Calculated properties

B2 MnV was studied in DFT-r2SCAN, where its density equals 6.68 g/cc, its E_compound − E_competing phases equals -57 meV/atom, its E_coh per atom equals 4.17 eV per atom and its N(EF) equals 0.62 per eV per atom.
Li3B2I (P63/mmc) was studied in DFT-r2SCAN, where its formation energy per atom equals -0.27 eV per atom.
Zn4KP3 (R-3m) was studied in r2SCAN+rVV10, where its total magnetic moment per atom equals 0.00 μB/atom.
Within GLLB-SC, Ag3I2Br (Pmmm) is found to have a calculated Eg,dir − Eg (GLLB-SC) of 0.41 eV.
Within r2SCAN+D4, H4P2O2 (P21) is found to have a calculated minimum direct energy gap of 4.36 eV.
AuMnSe4 (P2/m) was studied in DFT-r2SCAN, where its cell volume per atom equals 23.3 Å³/atom.
Within HSEsol, rock-salt RbI (Fm-3m) is found to have a cell volume per atom of 48.7 Å³/atom. In the lab, it shows a volume of 49.47 Å³/atom (diffraction).
In5Ti4Hf (P4/m) was studied in DFT-PBEsol, where its formation energy per atom equals -0.21 eV per atom.
Ti2CH (Fd-3m) was studied in DFT-r2SCAN, where its K0 equals 175 GPa.
CrZnHgCl4 (I-4) (element: Cr) was studied in PBEsol+U+V (U and V by linear response), where its maximum local magnetic moment (PBEsol+U+V) equals 3.43 μB.
WBa2O5 (I4mm) was studied in DFT-r2SCAN, where its total magnetic moment per atom equals 0.00 μB/atom.
CuCaGe (P63/mmc) (spin-paired calculation) was studied in DFT-r2SCAN, where its K0 equals 60 GPa.
KRbS (Pnma) was studied in HSEsol, where its cell volume per atom equals 31.4 Å³/atom.
AlAuEu (Pnma) was studied in DFT-r2SCAN, where its largest atomic magnetic moment equals 6.79 μB, its magnetization equals 1.24 T, its Fermi-level spin polarization magnitude equals 47 % and its energy change from FM to the most stable non-FM ordering equals 2 meV per magnetic atom.
Within DFT-PBE, LaRhIn2 (Cmcm) is found to have a formation energy per atom of -0.65 eV per atom.
Within DFT-r2SCAN, Bi2Au2U (P-3m1) is found to have a formation energy per atom of -0.21 eV per atom.
Within r2SCAN+rVV10, BeFeRbAs2 (Cmme) is found to have a largest atomic magnetic moment of 3.01 μB and an energy change from FM to the most stable non-FM ordering of -335 meV per magnetic atom.
Within r2SCAN+D4, 1T-ZrS2 is found to have a formation energy per atom of -1.80 eV per atom. Experimentally, it has a formation enthalpy of -138 kcal/mol, or -1.99 eV/atom (298 K).
Ti3O2F5 (Immm) (double counting: following, kelvin: 600) was studied in PBEsol+DMFT at 600 K, where its smaller of the magnetic-ion shares of the valence and conduction band edge states in DMFT, taken as 0 when no gap exists or a wide band sets it equals 0.0 %.
PbCs2F6 (Fm-3m) was studied in r2SCAN+rVV10, where its density equals 5.20 g/cc, its E_compound − E_competing phases equals 40 meV/atom and its E_coh per atom equals 3.77 eV per atom.
Fe2CuLiS4 (Fmm2) was studied in DFT-r2SCAN, where its average altermagnetic spin splitting equals 0.087 eV and its energy of the lowest non-altermagnetic order relative to the lowest altermagnetic order equals 6.1 meV per magnetic atom.
InCs4SbCl12 (P4/mmm) was studied in DFT-HSE06, where its calculated minimum direct energy gap equals 2.13 eV.
Within DFT-r2SCAN, CuLi5O3 (C2/m) is found to have a cell volume per atom of 8.8 Å³/atom.
PbCO3 (P21/m) was studied in r2SCAN+rVV10, where its cell volume per atom equals 13.5 Å³/atom. When PbCO3 (Pnma) is measured, the volume is 13.50 Å³/atom (diffraction).
LaRh2B3 (P6/mmm) was studied in DFT-r2SCAN, where its density equals 7.99 g/cc, its E_compound − E_competing phases equals 705 meV/atom, its E_coh per atom equals 5.58 eV per atom and its N(EF) equals 0.65 per eV per atom.
Within DFT-r2SCAN, Gd3Cu4Ge4 (Immm) (remark: the magnetic order is undecided) is found to have a largest atomic magnetic moment of 7.09 μB, a magnetization of 0.00 T, a Fermi-level spin polarization magnitude of 0.0 % and an energy change from FM to the most stable non-FM ordering of -6 meV per magnetic atom.
RhCaTeO6 (P312) was studied in DFT-r2SCAN (remark: the magnetic order is undecided), where its total magnetic moment per atom equals 0.11 μB/atom.
Within DFT-r2SCAN, Mo2H (P-3m1) is found to have a density of 9.55 g/cc, an E_compound − E_competing phases of 216 meV/atom, an E_coh per atom of 4.32 eV per atom and a N(EF) of 0.85 per eV per atom.
Within DFT-r2SCAN, clinosafflorite (CoAs2) is found to have a density of 7.54 g/cc, an E_compound − E_competing phases of -24 meV/atom and an E_coh per atom of 3.77 eV per atom. When CoAs2 (P21/c) is measured, the density is 7.479 g/cm³ (monoclinic, 300 K).
HgThF6 (P-6m2) was studied in DFT-r2SCAN, where its total magnetic moment per atom equals 0.00 μB/atom.
CrCsBr2Cl (P4/mbm) was studied in r2SCAN+U+rVV10, where its density equals 4.34 g/cc and its E_compound − E_competing phases equals 19 meV/atom.
Within DFT-r2SCAN, BiTlF6 (Amm2) is found to have a density of 8.65 g/cc, an E_compound − E_competing phases of 35 meV/atom and an E_coh per atom of 3.48 eV per atom.